{"compound": "B2S2O9", "space_group": "C2", "system": "+1.5% (001) biaxial strain", "method": "mTASK", "mean electron mass [electron masses]": 0.96}
{"compound": "C6H12Cl2HgN4S3", "space_group": "P-1", "method": "r2SCAN+D3(BJ)", "volume [Å³ per atom]": 12}
{"compound": "MnS2", "space_group": "Fd-3m", "observed": "MnS2 (Pa-3): volume = 18.76 Å³/atom (diffraction)", "method": "DFT-PBEsol", "volume [Å³ per atom]": 17}
{"compound": "Rb2SeCl6", "space_group": "Fm-3m", "observed": "volume = 27.59 Å³/atom (diffraction)", "method": "SCAN", "volume [Å³ per atom]": 27}
{"compound": "Mn4NiAl5", "space_group": "P4/mmm", "system": "-1% (100) biaxial strain", "observed": "unstrained Ni0.2Mn0.8Al (alloy, Pm-3m): saturation moment per atom = 0.62 μB (4 K, vibrating sample magnetometry)", "method": "DFT-r2SCAN", "net moment [μB per atom]": 1.1}
{"compound": "HfZrTi6N8", "space_group": "Fmmm", "method": "DFT-PBEsol", "volume [Å³ per atom]": 10}
{"compound": "BaTa2S6", "space_group": "C2/m", "system": "+2% (100) biaxial strain", "method": "DFT-r2SCAN", "remark": "doubtful", "hole mass (harmonic mean over directions) [m_e]": 0.619}
{"compound": "FeCo9Pt2", "space_group": "P3m1", "system": "(11-20) plane strained biaxially by +3%, remaining dimensions unchanged", "method": "DFT-PBEsol", "net moment [μB per atom]": 1.6}
{"compound": "Hf7Ru", "space_group": "I4/mmm", "method": "DFT (LDA)", "energy of formation [eV per atom]": 0.0}
{"compound": "Ca4Au4Si3Ge", "space_group": "R3", "method": "MACE-MPA-0 (machine-learned potential)", "remark": "without LO-TO splitting", "top optical phonon [cm⁻¹]": 306}
{"compound": "CsPbBr3", "space_group": "R-3c", "method": "DFT-HSE06", "energy of formation [eV per atom]": -1.5}
{"compound": "La3InN2", "space_group": "P63/mmc", "method": "DFT-r2SCAN", "energy of formation [eV per atom]": -1.2}